1. rhombohedral InF3 [R-3c], P = 12 GPa: PBE0@PBE calculated band gap 7.37 eV [experimental value: InF3 (R-3c) at ambient pressure: band gap = 8.2 eV]
2. α-BeI2 [Ibam]: r²SCAN+D3(BJ) calculated band gap 4.23 eV
3. CdZnTe2 [P3m1]: GLLB-SC calculated band gap 1.43 eV
4. hexagonal LiCo6P4 [P-6m2]: PBE calculated band gap 0.00 eV
5. LuTa3O9 [P21/m], -2.25% biaxial strain in the (100) plane, other dimensions held: HSE06@PBE calculated band gap 5.51 eV
6. hexagonal TiSi2C3 [P63mc]: HSE03 calculated band gap 1.71 eV
7. orthorhombic BaSrTi2O6 [Amm2], constrained to the BaSrHf2O6 lattice: RPBE calculated band gap 2.39 eV [experimental value: BaSrTi2O6 (alloy, Pm-3m): band gap = 3.46 eV (film, optical absorption edge)]
8. WPCl, two-dimensional crystal: rSCAN calculated band gap 0.90 eV
9. tetragonal Cs2Pb2Cl3I3 [P-4m2], P = 6 GPa: HSE06 calculated band gap 2.07 eV
10. PdNiGeSi [P21/m]: optB88-vdW calculated band gap 0.00 eV
11. monoclinic CuInW2O8 [P2]: PBEsol calculated band gap 0.64 eV
12. monoclinic AlCl3 [C2/m], uniaxial strain ∥ [010]: +0.5%: PBE0 calculated band gap 7.34 eV
13. tetragonal Pb2HfRuO6 [I4/m]: HSE03 calculated band gap 0.00 eV
14. trigonal MgCd2ZnO4 [P3m1]: PBEsol calculated band gap 0.31 eV
15. orthorhombic BiSbO4 [Cmmm], uniaxial strain ∥ [010]: +0.8%: PBE+D3(BJ) calculated band gap 0.85 eV
16. cubic VMnNiSn [F-43m], P = 16 GPa: PW91 (remark: doubtful) calculated band gap 0.00 eV
17. orthorhombic InNbO4 [Cmmm], constrained to the BiNbO4 lattice: LDA calculated band gap 1.51 eV
18. rhombohedral Mg2SiGeO6 [R3]: r2SCAN calculated band gap 4.01 eV
19. tetragonal SrMg2N2 [P4mm]: GW (G0W0@PBE) calculated band gap 1.89 eV
20. monoclinic TlGaSeTe [Cm]: LDA (remark: doubtful: the gap is so narrow that the bands may be crossed or inverted) calculated band gap 0.04 eV
21. monoclinic ordered Cd0.5Zn0.5Se [Cm], (001) in-plane biaxial strain of -1.6%: HSE06@PBE calculated band gap 1.78 eV [experimental value: unstrained Cd0.5Zn0.5Se (alloy, F-43m): band gap = 2.1 eV (experimental value quoted from Adachi's 2009 compilation)]
22. cubic CsO4Cl: HSE06@PBE calculated band gap 7.22 eV
23. tetragonal W2MoGe3Si3 [I4mm], (001) in-plane biaxial strain of -1%: revTPSS calculated band gap 0.00 eV
24. CdZn5O6 [Cm], +1.2% biaxial strain in the (100) plane: LDA calculated band gap 0.33 eV
25. In3GaAs2Sb2 [P-4m2], +1.5% biaxial strain in the (001) plane: WC calculated band gap 0.00 eV
26. monoclinic In2BAsSb2 [Pm]: PBE calculated band gap 0.00 eV
27. triclinic Y2Ga2AlInN6 [P1], ordering with P1 symmetry, 71% of pairs unlike: HSE06+D3(BJ)-ATM calculated band gap 3.24 eV
28. orthorhombic ordered NiGe0.5Si0.5 [Pmc21], ε = -1.5% along [010], all other strain components zero: LDA (VWN) calculated band gap 0.00 eV
29. orthorhombic MoTeO6 [Pmn21]: r²SCAN+rVV10 calculated band gap 0.00 eV
30. Hf2TiN3 [P-3m1], -4.5% biaxial strain in the (0001) plane: PBEsol calculated band gap 0.00 eV
31. TiS3 [P21/m], +1.5% biaxial strain in the (001) plane: GW (G0W0@PBE) calculated band gap 1.01 eV [experimental value: unstrained TiS3 (P21/m): band gap = 1.0 eV]
32. wurtzite InAs [P63mc], under +2.25% shear between [1-100] and [11-20]: PBEsol calculated band gap 0.00 eV [experimental value: InAs (wurtzite, P63mc): band gap = 0.48 eV (nanostructure, 10 K, polarized photocurrent spectroscopy)]